First-principles data

tetragonal Ba2O in #129
functional: DFT (PBEsol)
lowest zone-center optical phonon frequency (negative if imaginary): 49.19 1/cm

monoclinic GeO2 in #12
functional: DFT (PBEsol)
static relative permittivity: 11.8
lab value: GeO2 (P42/mnm): static permittivity 14.5 (single crystal, in the basal plane, infrared reflectance)

trigonal CsNaHgF6 in #156
functional: DFT (r2SCAN)
lowest zone-center optical phonon frequency (negative if imaginary): -85.93 1/cm

Cr2Ta2C3 in C2/m
functional: hybrid DFT (HSE06)
V/N: 10.7 Å^3/atom

rhombohedral Y2InAlS6 in #146
functional: DFT (r2SCAN)
electron band mass: 0.79 m0

rhombohedral Pd3HfSe5 in #146
functional: DFT (r2SCAN)
E_form: -0.44 eV atom⁻¹

monoclinic Zn2Sb2O7 in #12
functional: DFT (r2SCAN)
E_form: -1.43 eV atom⁻¹

monoclinic Ga2S3 in #12
functional: rVV10
lowest zone-center optical phonon frequency (negative if imaginary): 32.63 1/cm

cubic LiZrPtGa in #216
functional: r2SCAN+D3(BJ)-ATM
mean high-frequency relative permittivity: 16.26
n_avg (long-wavelength limit, mean over directions): 4.032
birefringence (ne − no): 0.000

tetragonal Al4CO4 in #82
functional: TASK
electron band mass: 0.39 m0

cubic Os3Al in #225
functional: PBEsol+SOC
average DOS within approximately ±0.2 eV of the Fermi level: 0.993 states/eV per atom

orthorhombic WSi2C3 in #44, +1.5% axial strain in the [001] direction
functional: WC
calculated E_gap: 0.00 eV